Sr-La-Mg compound SrLaMg2 (P4/mmm, tetragonal) | r2SCAN meta-GGA | bulk modulus K 27 GPa
strontium ruthenium gallium carbide Sr2Ru2Ga2C (C2/m, monoclinic) | r2SCAN meta-GGA | bulk modulus K 49 GPa
Sc-Hf-Cu-Ga compound ScHfCuGa (F-43m, cubic) | r2SCAN meta-GGA | bulk modulus K 112 GPa
Ca-Mn-Al compound CaMn2Al9 (P6/mmm, hexagonal) | r2SCAN meta-GGA | bulk modulus K 77 GPa
Sc-Pd-Au compound ScPd2Au (P4/mmm, tetragonal) | r2SCAN meta-GGA | bulk modulus K 159 GPa
Cr-Ni-Ir compound CrNiIr (P2_1/m, monoclinic) | r2SCAN meta-GGA | bulk modulus K 218 GPa
ScHf2NiCu2Al3 (Amm2) | r2SCAN meta-GGA | bulk modulus K 133 GPa
barium silver gold selenide BaAgAuSe2 (Cmme, orthorhombic) | r2SCAN+rVV10 | bulk modulus K 54 GPa
C2H6MnO6S (Fddd) | r2SCAN+U+rVV10 | bulk modulus K 39 GPa
tetragonal InTe (I4/mcm) | r2SCAN+rVV10 | bulk modulus K 25 GPa; vs measured: bulk modulus 28.7 GPa (high-pressure diffraction)
SrAlSi5O2N7 (P1) | r2SCAN meta-GGA | bulk modulus K 152 GPa
Ba2SrSn2Sb4 (C2/m) | r2SCAN+rVV10 | bulk modulus K 30 GPa